DFT results

According to r²SCAN, Y₃MnCo₈ (R-3m) has a formation energy of -0.10 eV atom⁻¹.

According to r²SCAN, NbSb6O12 (R-3) has a formation energy of -1.59 eV atom⁻¹.

According to HSE, monazite-type BiAsO₄ has a formation energy of -1.30 eV atom⁻¹. As measured, BiAsO4 (phase not stated) has a formation enthalpy of -795.21 kJ/mol (298.15 K).

According to r²SCAN, BaLaSb (I4/mmm) has a formation energy of -1.08 eV atom⁻¹.

At the r²SCAN level, HfSiO₄ (Cmmm) shows a formation energy of -3.13 eV atom⁻¹. As measured, HfSiO4 (I41/amd) has a formation enthalpy of -2050 kJ/mol (powder, 298 K, drop solution calorimetry).

At the r2SCANh level, CaC2-type BaO₂ shows a formation energy of -2.08 eV atom⁻¹. As measured, it has a formation enthalpy of -629.7 kJ/mol (298 K).

At the HSE level, Cu2SiO3 (Cmc21) shows a formation energy of -1.59 eV atom⁻¹.

According to r²SCAN, silinaite (NaLiSi₂O₅·2H₂O) has a formation energy of -2.09 eV atom⁻¹.

At the r²SCAN level, Sc₅O₇ (C2/m) shows a formation energy of -3.68 eV atom⁻¹.

According to r2SCAN+rVV10, Bi₄(P₂Se₆)₃ (P-1) has a formation energy of -0.25 eV atom⁻¹.

At the HSE level, Ti4Al2CO (P-3m1) shows a formation energy of -1.15 eV atom⁻¹.

At the r²SCAN level, Ca₄Ni₃C₅ (C2/m) shows a formation energy of -0.26 eV atom⁻¹.